{"compound": "ordered NiGe0.5Si0.5", "space_group": "P2_1/m, No. 11", "method": "DFT (PBE)", "density of states within about 0.2 eV of the Fermi level [states/eV per atom]": 0.299}
{"compound": "Sr2CuWO6", "space_group": "Fm-3m", "method": "DFT (PBEsol)", "density of states within about 0.2 eV of the Fermi level [states/eV per atom]": 0.194, "spin polarisation near the Fermi level [%]": -90.42, "largest spin moment on one atom [μB]": 0.633, "expt.": "Sr2CuWO6 (I4/m): ordered moment = 0.57 μB (for Cu, 3 K, high-flux neutron powder diffraction)"}
{"compound": "Cu2AsBr", "space_group": "P3m1, No. 156", "system": "+3% [11-20] uniaxial strain", "method": "WC", "density of states within about 0.2 eV of the Fermi level [states/eV per atom]": 0.342, "mean Fermi velocity [10⁵ m/s]": 5.197}
{"compound": "TaCrMo2P4", "space_group": "Pmm2, No. 25", "method": "DFT (PBEsol)", "density of states within about 0.2 eV of the Fermi level [states/eV per atom]": 0.477}
{"compound": "GaSbSe3", "system": "sheet", "method": "DFT (PBEsol)", "density of states within about 0.2 eV of the Fermi level [states/eV per atom]": 0.309}
{"compound": "NbO2", "system": "sheet", "method": "r2SCAN meta-GGA", "density of states within about 0.2 eV of the Fermi level [states/eV per atom]": 0.724}
{"compound": "InGaO3", "space_group": "R3m, No. 160", "method": "DFT (PBE)", "remark": "doubtful", "density of states within about 0.2 eV of the Fermi level [states/eV per atom]": 0.089}
{"compound": "K2AgCoF6", "space_group": "Fm-3m, No. 225", "method": "DFT (PBE)", "remark": "doubtful: the average over energy may be far from the value at the Fermi level itself, and can even change the other way", "density of states within about 0.2 eV of the Fermi level [states/eV per atom]": 0.986}
{"compound": "TiGa3N4", "space_group": "Pm-3m, No. 221", "method": "DFT (PBEsol)", "density of states within about 0.2 eV of the Fermi level [states/eV per atom]": 0.266}
{"compound": "FeNi", "space_group": "Pm-3m, No. 221", "system": "constrained to the FePd lattice", "method": "DFT (PBE)", "density of states within about 0.2 eV of the Fermi level [states/eV per atom]": 1.835, "mean Fermi velocity [10⁵ m/s]": 2.214, "spin polarisation near the Fermi level [%]": -81.54, "largest spin moment on one atom [μB]": 3.064, "expt.": "unstrained Fe0.5Ni0.5 (alloy, Fm-3m): ordered moment = 2.54 μB (single crystal, for Fe, 300 K, disordered, neutron scattering)"}
{"compound": "NbS2", "system": "sheet", "method": "PBE+SOC", "density of states within about 0.2 eV of the Fermi level [states/eV per atom]": 0.846}
{"compound": "MoNbSe4", "space_group": "P-6m2", "system": "-1.6% biaxial strain in the (0001) plane", "method": "DFT-LDA", "density of states within about 0.2 eV of the Fermi level [states/eV per atom]": 0.470}
{"compound": "NbWC2", "space_group": "Pmmm", "system": "at 3 GPa", "method": "r2SCAN meta-GGA", "density of states within about 0.2 eV of the Fermi level [states/eV per atom]": 0.574, "mean Fermi velocity [10⁵ m/s]": 5.029}
{"compound": "WAl", "space_group": "Cmme, No. 67", "method": "LAK", "density of states within about 0.2 eV of the Fermi level [states/eV per atom]": 0.544, "mean Fermi velocity [10⁵ m/s]": 4.826}
{"compound": "NiRu", "space_group": "R-3m, No. 166", "system": "+2.4% isotropic strain within the (0001) plane", "method": "DFT (PBEsol)", "density of states within about 0.2 eV of the Fermi level [states/eV per atom]": 1.482, "mean Fermi velocity [10⁵ m/s]": 3.068, "energy relative to the unstrained cell [meV/atom]": 23.70, "mean in-plane stress, positive in tension [GPa]": 12.72}
{"compound": "Ni3Cu3Sn2", "space_group": "Pmm2, No. 25", "method": "r2SCAN meta-GGA", "density of states within about 0.2 eV of the Fermi level [states/eV per atom]": 0.519}
{"compound": "MoReS4", "system": "sheet, under an in-plane biaxial strain of -1.5%", "method": "DFT-LDA", "density of states within about 0.2 eV of the Fermi level [states/eV per atom]": 0.450, "energy relative to the unstrained cell [meV/atom]": 5.123, "mean in-plane stress, positive in tension [N/m]": -2.107}
{"compound": "V2CO2", "system": "sheet", "method": "BLYP", "density of states within about 0.2 eV of the Fermi level [states/eV per atom]": 0.637, "spin polarisation near the Fermi level [%]": 56.66, "largest spin moment on one atom [μB]": 0.885}
{"compound": "V2TaNbC4", "space_group": "C2/m", "method": "DFT (PBE)", "density of states within about 0.2 eV of the Fermi level [states/eV per atom]": 0.423}
{"compound": "Zr3C2", "space_group": "P6_3/mmc, No. 194", "method": "DFT (PBEsol)", "density of states within about 0.2 eV of the Fermi level [states/eV per atom]": 0.249}
{"compound": "SrAg2Si2", "space_group": "I4/mmm, No. 139", "system": "+3% isotropic strain within the (001) plane", "method": "RPBE", "density of states within about 0.2 eV of the Fermi level [states/eV per atom]": 0.324}
{"compound": "TiNb2CN2", "space_group": "P3m1, No. 156", "system": "under uniaxial strain of +2.4% in the [11-20] direction, other dimensions fixed", "method": "r2SCAN meta-GGA", "density of states within about 0.2 eV of the Fermi level [states/eV per atom]": 0.465, "energy relative to the unstrained cell [meV/atom]": 8.481, "uniaxial stress, positive in tension [GPa]": 10.94}
{"compound": "rutile WO2", "space_group": "P4_2/mnm, No. 136", "system": "(001) biaxial strain, ε_∥ = +3%, ε_⊥ = 0", "method": "DFT-LDA", "density of states within about 0.2 eV of the Fermi level [states/eV per atom]": 0.249, "energy relative to the unstrained cell [meV/atom]": 46.52, "mean in-plane stress, positive in tension [GPa]": 21.83}
{"compound": "Al2NAs", "space_group": "P-4m2, No. 115", "method": "DFT (PBEsol)", "density of states within about 0.2 eV of the Fermi level [states/eV per atom]": 0.249, "mean Fermi velocity [10⁵ m/s]": 5.268}
{"compound": "Al2NP", "space_group": "R-3m, No. 166", "method": "r2SCAN meta-GGA", "density of states within about 0.2 eV of the Fermi level [states/eV per atom]": 0.178, "mean Fermi velocity [10⁵ m/s]": 8.433}
{"compound": "ordered SnWS2Te1.5Se0.5", "system": "sheet", "method": "r2SCAN meta-GGA", "density of states within about 0.2 eV of the Fermi level [states/eV per atom]": 0.321}
{"compound": "AlB3N3As", "space_group": "P3m1, No. 156", "system": "under 4 GPa pressure", "method": "PBE+D3(BJ)", "density of states within about 0.2 eV of the Fermi level [states/eV per atom]": 0.192}
{"compound": "CuAuO2", "space_group": "R-3m, No. 166", "system": "under 4 GPa pressure", "method": "DFT (PBEsol)", "remark": "doubtful: the run may have ended in a false, metastable or unconverged electronic or spin state", "density of states within about 0.2 eV of the Fermi level [states/eV per atom]": 0.850, "mean Fermi velocity [10⁵ m/s]": 2.844, "largest spin moment on one atom [μB]": 0.000}
{"compound": "Nb3Sb", "space_group": "Pm-3n, No. 223", "system": "-1% isotropic strain within the (111) plane", "method": "optB88-vdW", "density of states within about 0.2 eV of the Fermi level [states/eV per atom]": 0.622}
{"compound": "LiSi", "space_group": "Immm", "method": "SCAN", "density of states within about 0.2 eV of the Fermi level [states/eV per atom]": 0.159, "mean Fermi velocity [10⁵ m/s]": 6.786}
{"compound": "CdSiSbCl", "space_group": "P3m1, No. 156", "method": "rev-vdW-DF2", "density of states within about 0.2 eV of the Fermi level [states/eV per atom]": 0.517}
{"compound": "Sr2CdAlBi4", "space_group": "I-4m2, No. 119", "method": "DFT-LDA", "density of states within about 0.2 eV of the Fermi level [states/eV per atom]": 0.253}